| Compound | Space group | System | lab value | Method | Remark | Result |
|---|---|---|---|---|---|---|
| rock-salt lithium bromide | Fm-3m, no. 225 | - | zone-centre LO phonon 325 cm⁻¹ (NaCl type, infrared reflectivity oscillator fit) | RPBE | - | highest phonon at Γ with LO-TO splitting 308 cm⁻¹; LO phonon at Γ 308 cm⁻¹ |
| NaClO3 (sodium chlorate) | P2_13, no. 198 | - | - | B3LYP | - | calculated least direct gap 7.81 eV |
| CaTi2O4-type magnesium chromite | - | - | MgCr2O4 (Fd-3m): volume 10.32 Å³/atom (293 K, diffraction) | vdW-DF2 | - | volume 10.0 Å³/atom |
| ferrite (iron) | - | - | a = 2.866 Å (bcc, 293 K, high-purity iron) | PBE0 | - | lattice constant a 2.909 Å |
| CdCeCsSe3 | Cmcm, no. 63 | structure relaxed with r2SCAN+rVV10 | band gap 2.4 eV (orthorhombic) | PBE0 | - | calculated least direct gap 3.77 eV |
| half-Heusler MnNiSb | F-43m | - | ordered moment 3.85 μB (half-Heusler, for Mn, spin moment only, XMCD sum rules), ordered moment 0.19 μB (for Ni, at 15 K, by polarised neutron scattering) | GGA-PBE | - | spin moment of Mn 3.62 μB; spin moment of Ni 0.28 μB |
| PdAg2O2 | Immm, no. 71 | - | - | vdW-DF2 | - | formation energy -0.41 eV/atom |
| K3Mo10O30 | C2/m | - | - | PBE0 | - | net magnetic moment 0.01 μB/atom |
| 3C-aluminum nitride | - | - | zone-centre TO phonon 655 cm⁻¹ (zincblende) | r2SCAN-L | - | TO phonon at Γ 662 cm⁻¹ |
| ThBa3Se7 | Imm2, no. 44 | - | - | MS2 | - | lattice constant a 5.816 Å; lattice constant b 12.510 Å; lattice constant c 9.562 Å |
| aragonite calcium carbonate | - | - | formation enthalpy -2.501 eV/atom (aragonite, 298 K) | HSEsol | - | formation energy -2.41 eV/atom |
| BiAgP2S6 | P-1, no. 2 | - | band gap 1.7 eV (powder, 295 K, diffuse reflectance) | HSEsol | - | calculated band gap 1.92 eV |
| ZnLi2Ge | F-43m, no. 216 | - | a = 6.114 Å (cubic, single crystal, 173 K, single-crystal X-ray diffraction) | LDA | - | lattice constant a 5.976 Å |
| NaMgF3 (sodium magnesium fluoride) | Pnma, no. 62 | - | a = 5.481, b = 7.634, c = 5.329 Å (25 K, diffraction, on the paper's own axes) | r2SCAN0 | - | lattice constant a 5.446 Å; lattice constant b 7.577 Å; lattice constant c 5.287 Å |
| cubic magnesium stannide | - | - | smallest direct gap 1.2 eV | PBE0 | - | calculated least direct gap 2.62 eV |
| KInTe2O6 | Pnma, no. 62 | - | volume 16.01 Å³/atom (298 K, diffraction) | r²SCAN | - | volume 16.3 Å³/atom |
| magnesium aluminate spinel | Fd-3m, no. 227 | single point on the r2SCAN geometry | - | G₀W₀@r2SCAN | - | calculated least direct gap 8.74 eV |
| epsilon-SnCu3 | Cmcm, no. 63 | - | volume 14.29 Å³/atom (293 K, diffraction) | r²SCAN | - | volume 14.0 Å³/atom |
| Rb2ZrF6 (rubidium hexafluorozirconate) | P-3m1, no. 164 | - | - | r2SCAN0 | - | calculated least direct gap 10.53 eV |
| rock-salt AgCl | Fm-3m | - | volume 21.33 Å³/atom (diffraction) | vdW-DF-cx | - | volume 20.6 Å³/atom |
| CuCaP2O7 | P2_1/c, no. 14 | - | - | r2SCAN+D4 | - | calculated band gap 1.57 eV |
| EuLi2GeS4 | I-42m, no. 121 | - | a = 6.545, c = 7.696 Å (tetragonal, 173 K) | HSE | - | lattice constant a 6.538 Å; lattice constant c 7.780 Å |
| rock-salt sodium iodide | - | - | band gap 5.9 eV (300 K, Tl-activated scintillator) | HSE | - | calculated band gap 4.62 eV |
| chalcopyrite silver gallium sulfide | - | - | a = 5.755, c = 10.28 Å (chalcopyrite, 298 K) | MS2 | - | lattice constant a 5.753 Å; lattice constant c 10.404 Å |
| double perovskite Cs2NaFeCl6 | Fm-3m | - | ordered moment 3.4 μB (for Fe, 1.5 K, neutron powder diffraction) | vdW-DF-cx | - | spin moment of Fe 3.84 μB |
| LaVI5O16 | P21/c | - | - | LAK | - | formation energy -1.13 eV/atom |
| Sn3Lu5 | P6_3/mcm, no. 193 | - | - | optB86b-vdW | - | volume 25.8 Å³/atom |
| orthorhombic gadolinium scandate | - | - | static permittivity 23.8 (capacitance at room temperature) | HSE | - | static dielectric constant 25.4 |
| β-MnS | F-43m | - | volume 21.95 Å³/atom (diffraction) | r²SCAN | - | volume 21.3 Å³/atom |
| D022 titanium trialuminide | I4/mmm, no. 139 | - | formation enthalpy -142.3 kJ/mol, or -0.3687 eV/atom (γ) | vdW-DF-cx | - | formation energy -0.40 eV/atom |
| Ag8GeS6 | Pna21 | - | band gap 1.39 eV (single crystal, photocurrent quantum yield spectra) | B3LYP | it relaxed far from the starting structure | calculated band gap 1.84 eV |
| delta-yttrium sulfide | - | - | volume 23.57 Å³/atom (293 K, diffraction) | r2SCAN+rVV10 | - | volume 23.6 Å³/atom |